| Crystal | Symmetry | System | Method | Result | experiment |
|---|---|---|---|---|---|
| Al2 Mg1 S2 Se2 | R-3m, No. 166 | - | HSE06+D3 | theoretical bandgap energy 1.99 eV | - |
| Cu3 P1 S2 Se2 | Pc, No. 7 | - | DD-RSH-CAM with spin-orbit coupling | theoretical DD-RSH-CAM minimum direct gap minus fundamental gap 0.18 eV | - |
| Hf3Hg2C2 | R-3m | - | SCAN | formation energy -0.73 eV atom⁻¹ | - |
| ScHf2NbC3N | Pmma | (210) surface | r2SCAN meta-GGA | surface energy 1.64 J/m2 | - |
| Cu2 Nb3 O10 | P2$_{1}$/c, No. 14 | neutral O vacancy | r2SCAN meta-GGA | change in net spin moment caused by a single vacancy -4 Bohr magnetons | - |
| Al2 N1 O1 Ti4 | P-3m1, No. 164 | - | r2SCAN meta-GGA | volume per atom 12.9 A^3/atom | - |
| pyrochlore In$_{2}$Ge$_{2}$O$_{7}$ | - | neutral O vacancy | r2SCAN meta-GGA | change in net spin moment caused by a single vacancy 0.00 Bohr magnetons | - |
| As1 Ba2 F1 | R-3m, No. 166 | - | HSE06+D3 | volume per atom 28.3 A^3/atom | - |
| Cd1 Te1 | Pbca, No. 61 | - | r2SCAN+rVV10 | formation energy -0.47 eV atom⁻¹ | Cd1 Te1 (ZnS type, F-43m): formation enthalpy -24.33 kcal/mol (298 K) |
| Na2LiY2B3N6 | Pn-3m | - | an estimate of Ce³⁺'s light (PBEsol ΔSCF and a learned potential's force constants, scaled to measurement) | estimated Ce³⁺ 5d–4f photoluminescence (PL) energy 2.68 eV | - |
| Ga1 Mn1 O3 | P-1, No. 2 | - | HSE06 hybrid DFT | volume per atom 11.0 A^3/atom | - |
| Ba2 Cl2 Cs1 H5 Na2 | I4/mmm, No. 139 | - | r2SCAN meta-GGA | net magnetization 0.00 μB/atom | - |
| ordered ZrVGe$_{0.75}$Si$_{0.25}$ | Pmmn, No. 59 | - | r2SCAN meta-GGA | crystallographic density D$_{x}$ 6.71 g cm⁻³; energy relative to competing phases 1 meV atom⁻¹; E$_{coh}$ per atom 5.58 eV atom⁻¹; electronic DOS g(E$_{F}$) 0.43 per eV per atom | - |
| Ni2 Sb1 Sn1 | P-6m2, No. 187 | - | r2SCAN meta-GGA | volume per atom 17.0 A^3/atom | - |
| O24 Rb4 Si11 | P-4, No. 81 | - | r2SCAN meta-GGA | volume per atom 17.3 A^3/atom | - |
| As1 Ga3 In4 O13 | R-3, No. 148 | - | r2SCAN meta-GGA | volume per atom 12.0 A^3/atom | - |